First-principles data

- trigonal MoS3SeV in #156, +0.75% axial strain in the [1-100] direction: PBE+D3(BJ) strain averaged over the two transverse directions -0.145 %
- monoclinic IrPt2Si4Ti in #6: MACE-MPA-0 (machine-learned potential) average volume per atom 15 A^3/atom
- tetragonal O5TaV in #107: PET-MAD-S 1.6 (machine-learned potential) average volume per atom 17 A^3/atom [expt.: O5TaV (Pnma): volume = 16.19 Å³/atom (diffraction)]
- monoclinic Ge3N8Si2Sn in #6: SevenNet-0 (machine-learned potential) bulk modulus K 147 GPa